| compound | space group | system | functional | remark | computed electronic band gap [eV] | experiment |
|---|---|---|---|---|---|---|
| trigonal Cs3Sb2Br9 | P-3m1 | +1% uniaxial strain along [1-100] | HSE06 | - | 2.59 | unstrained Cs3Sb2Br9 (layered vacancy-ordered perovskite, P-3m1): optical gap = 2.5 eV (powder, UV-vis reflectance) |
| rhombohedral perovskite LaAlO$_{3}$ | - | uniaxial strain ε = +3% along [0001] | PBEsol | - | 3.84 | unstrained LaAlO3 (rhombohedral perovskite, R-3c): band gap = 5.5 eV (single crystal, 300 K, VUV optical absorption) |
| Hf$_{3}$N$_{2}$O$_{3}$ | Cmcm | uniaxial strain ε = -2.25% along [100] | PBE0@PBE | - | 5.48 | - |
| tetragonal SrZrO$_{3}$ | I4/mcm | - | PBE0@PBE | - | 6.34 | - |
| TiSn$_{3}$Se$_{8}$ | R-3m | lattice parameters set to TiSn$_{3}$S$_{8}$ values | WC | - | 0.00 | - |
| cadmoselite (CdSe) | - | uniaxial strain ε = -3% along [0001] | PBEsol | - | 0.54 | unstrained CdSe (α, P63mc): band gap = 1.74 eV (298 K) |
| BaSrTi2O6 | P4mm | - | r²SCAN0 | - | 4.33 | Ba0.5Sr0.5TiO3 (alloy, Pm-3m): optical gap = 3.2 eV (film, spin-coated at 8000 rpm on Si, annealed at 850 C, Tauc plot from reflectance) |
| ordered Ge$_{0.25}$Sn$_{0.75}$S | Cm | 2 GPa | HSE06@PBE | - | 0.45 | Ge0.25Sn0.75S (Pnma): band gap = 1.27 eV (nanostructure, diffuse reflectance) |
| PbHg4S5 | Imm2 | -2% biaxial strain in the (100) plane | HSE06@PBE | - | 1.16 | - |
| HgGeN2 | P-6m2 | - | vdW-DF | - | 0.00 | - |
| NaNdO2 | I41/amd | - | HSEsol | not the ground state | 3.71 | - |
| SiO2 | I4/mmm | at 6 GPa | HSE06@PBE | - | 7.19 | SiO2 (amorphous, fused silica) at ambient pressure: band gap = 9.0 eV (298 K) |
| ZnSc2Se4 | - | sheet | PBEsol | - | 0.99 | - |
| ordered Sc$_{0.5}$Al$_{0.5}$N | Pna2$_{1}$ | under biaxial strain of -2.25% in the (100) plane | r2SCAN | - | 3.30 | - |
| YAlO$_{3}$ | R32 | - | HSE06 | - | 5.93 | - |
| WS$_{2}$ | P6$_{3}$/mmc | 2 GPa | PBE+D3(BJ) | - | 0.76 | WS2 (P63/mmc): band gap = 1.3 eV (single crystal, p-type) |